Calculated properties

Formula; Space group; System; Method; Remark; Result; expt.
MgCd2ZnSe4; P3m1, trigonal; -; HSE06@PBE; -; computed Eg 1.92 eV; -
ordered GaSe0.75S0.25; P3m1, trigonal; -; PBE+D3(BJ); -; volume 23.9 Å^3/atom; -
Bi3SbSeTe5; Pm, monoclinic; -2.4% uniaxial strain along [100], other dimensions held; PBE+D3(BJ); -; "nearest-neighbor distance averaged over all atoms 2.993 Å; shortest Te nearest-neighbour distance 2.957 Å; distance from tellurium to the furthest atom in its first coordination sphere 3.271 Å"; -
NaMnO2; P-1; +0.5% uniaxial strain along [001]; vdW-DF; -; highest spin moment of any atom 3.461 μ_B; unstrained NaMnO2 (P-1): ordered moment 2.92 μB (for Mn, neutron powder diffraction)
trigonal Te; P3121; -1.5% biaxial strain in the (10-10) plane; GW (G0W0 from PBE); -; computed Eg 0.46 eV; unstrained Te (P3121): band gap 0.33 eV (0 K, direct)
MgZnSc4O8; F-43m, cubic; -; r2SCAN; -; volume 12.0 Å^3/atom; -
Y2CoAl6Si4; R-3m; -; PBE; -; enthalpy of formation -0.40 eV/atom; -
WZ indium(III) arsenide; -; -; LDA; -; bulk modulus B0 60 GPa; InAs (zincblende, F-43m): bulk modulus 60 GPa
NaCl-type sodium bromide; -; -; PBE; -; volume 27.5 Å^3/atom; volume 26.64 Å³/atom (diffraction)
sillimanite (Al2SiO5); Pnma, orthorhombic; -; r2SCAN+D3(BJ); -; computed Eg^dir 6.141 eV; band gap 9.1 eV (single crystal, XPS valence edge plus core-level electron energy loss onset)
zinc tin trioxide; R32, rhombohedral; -3.6% biaxial strain in the (0001) plane, other dimensions held; HSE06@PBE; -; computed Eg 3.18 eV; ZnSnO3 (phase not stated): band gap 3.5 eV (1e+20 carriers per cm³)
magnesium metatitanate; R-3c, rhombohedral; -; SevenNet-0 (machine-learned potential); -; volume 10.5 Å^3/atom; MgTiO3 (R-3): volume 10.25 Å³/atom (diffraction)
GaAl2N3; P-3m1; -; r2SCAN; -; computed Eg 2.92 eV; GaAl2N3 (alloy, P63mc): band gap 4.87 eV (film, optical transmittance and reflectance)
dichromium tritelluride; R-3, rhombohedral; -; PBEsol; -; volume 23.7 Å^3/atom; Cr2Te3 (P-31c): volume 24.27 Å³/atom (diffraction)
alpha-titanium; -; -0.5% biaxial strain in the (0001) plane; MEAM (force field); -; lowest optical phonon frequency at Γ (imaginary shown as negative) 134.3 1/cm; -
SnGeSi2O8; P1, triclinic; +1.5% biaxial strain in the (001) plane; r2SCAN; -; "distance from germanium to the furthest atom in its first coordination sphere 1.754 Å; lattice strain perpendicular to the (001) planes -0.615 %"; -
InTaCl8; P2, monoclinic; -; LDA; doubtful: it relaxed to a cell whose proportions differ from the given one's by over 8%; hole effective mass (harmonic mean over directions) 1.644 m_0; -
Au3Cu; Pm-3m; -; SevenNet-0 (machine-learned potential); -; enthalpy of formation -0.01 eV/atom; Au3Cu (phase not stated): formation enthalpy -16.1 kJ/mol (298 K)
Ta3SeS5; -; 2D slab; PBE; -; density of electronic states g(E) within roughly 0.2 eV on either side of the Fermi level 0.527 states/eV per atom; -
MgAg2SiO4; I-4, tetragonal; -; MACE-MPA-0 (machine-learned potential); -; volume 13.6 Å^3/atom; -
BiPbAsI2; P-6m2, hexagonal; -; LDA; doubtful: it includes the strain energy of another functional's geometry; enthalpy of formation -0.18 eV/atom; -
ZrReS4; P-6m2, hexagonal; on the lattice of MoReS4; vdW-DF; -; density of electronic states g(E) within roughly 0.2 eV on either side of the Fermi level 0.710 states/eV per atom; -
SnHf2MoS8; P3m1, trigonal; at 8 GPa; PBE+D3(BJ); -; relative volume variation -12.41 %; -
Y2CoZn4Pb4; Pmm2, orthorhombic; +2% biaxial strain in the (010) plane, other dimensions held; PET-OMat-S (machine-learned potential); -; "strain energy 6.872 meV per atom; avg. in-plane stress (+ = tension) 2.323 GPa"; -